YInSSe (space group R3m) was studied in HSE06, where its theoretical band gap Eg equals 1.20 eV. PdNi2Tl (space group P4/mmm) was studied in HSE06, where its theoretical band gap Eg equals 0.00 eV. LaHfRh2 (space group No. 123) was studied in HSE06, where its theoretical band gap Eg equals 0.00 eV. Within PBEsol, Mg2HfIn (space group No. 12) is found to have a theoretical band gap Eg of 0.00 eV. Experimentally, AlF3 (R-3c) has a band gap of 11.0 eV (approximate value). alpha-AlF3 was studied in r2SCAN, where its theoretical band gap Eg equals 9.08 eV. Within revTPSS, LiAgZn2 (space group No. 225) is found to have a theoretical band gap Eg of 0.00 eV. In experiments on Ta2O5 (phase not stated), the band gap is 4.0 eV (n-type). Ta2O5 (space group No. 12) (-1% biaxial strain in the (100) plane) was studied in r²SCAN+D3(BJ)-ATM+SOC, where its theoretical band gap Eg equals 3.61 eV. As measured, NaBiS2 (alloy, Fm-3m) has a band gap of 1.4 eV (nanostructure, optical absorption). NaBiS2 (space group No. 160) was studied in TASK, where its theoretical band gap Eg equals 2.36 eV. Within LDA, Zr2Ag3 (space group No. 129) (+1% biaxial strain in the (100) plane) is found to have a theoretical band gap Eg of 0.00 eV. CdZnTe2 (space group P3m1) was studied in GW (G0W0 from HSE06), where its theoretical band gap Eg equals 1.97 eV. Ba4PbTe5 (space group No. 139) was studied in BLYP, where its theoretical band gap Eg equals 1.38 eV. Within PBEsol+DMFT, TiP (space group R3m) is found to have a theoretical band gap Eg of 0.00 eV. TiNH (space group No. 216) was studied in HSE06, where its theoretical band gap Eg equals 1.29 eV. Within HSE03, Zn5Ge (space group No. 12) is found to have a theoretical band gap Eg of 0.00 eV. CaZnOTe (space group P63mc) (on the lattice of SrZnOTe) was studied in evGW0@r²SCAN, where its theoretical band gap Eg equals 2.91 eV. As measured, GeTe (R3m) has an optical gap of 0.8 eV (crystalline, approximate absorption edge, probably Burstein-shifted above the true gap). cubic GeTe (space group Fm-3m) was studied in optB88-vdW, where its theoretical band gap Eg equals 0.56 eV. Within r2SCAN, MgTiSe3 (space group R-3) is found to have a theoretical band gap Eg of 0.60 eV. Li2GeMoN4 (space group No. 82) was studied in TASK, where its theoretical band gap Eg equals 2.39 eV. Within r2SCAN, B6O (space group R-3m) is found to have a theoretical band gap Eg of 2.10 eV. Within HSE06, Ti3Nb3Al2C4 (space group P-3m1) is found to have a theoretical band gap Eg of 0.00 eV. Within DD-RSH-CAM, GaAlN2 (space group R3m) is found to have a theoretical band gap Eg of 4.59 eV. Cs2Ca2SbAs (space group P4mm) was studied in HSE06, where its theoretical band gap Eg equals 2.19 eV. Within HSE06+D3, Li2HfCl6 (space group No. 148) (-3% uniaxial strain along [11-20], other dimensions held) is found to have a theoretical band gap Eg of 5.53 eV. BeZnGe2N4 (space group No. 82) (at 4.5 GPa) was studied in r2SCAN, where its theoretical band gap Eg equals 3.04 eV. SrZrTeO6 (space group No. 149) was studied in GW (G0W0 from PBEsol), where its theoretical band gap Eg equals 4.94 eV. Within r2SCAN, Ag2YInI6 (space group R3) is found to have a theoretical band gap Eg of 2.25 eV. CdSn2O5 (space group No. 63) (on the lattice of ZnSn2O5) was studied in HSE06, where its theoretical band gap Eg equals 2.54 eV. Within HSE06, TiPtCuIn (space group No. 216) is found to have a theoretical band gap Eg of 0.00 eV. Mg2Zn3Se4Te (space group No. 44) (at 4 GPa) was studied in TPSSh, where its theoretical band gap Eg equals 2.32 eV. Ti2Co2Al (space group No. 71) was studied in HSE06, where its theoretical band gap Eg equals 0.00 eV. Experimentally, unstrained ZnTiO3 (R-3) has a band gap of 3.06 eV. Within AM05, LiNbO3-type ZnTiO3 (+0.8% uniaxial strain along [1-100]) is found to have a theoretical band gap Eg of 2.93 eV. CsYS2O8 (space group No. 164) (on the lattice of CsScS2O8) was studied in LDA, where its theoretical band gap Eg equals 5.07 eV.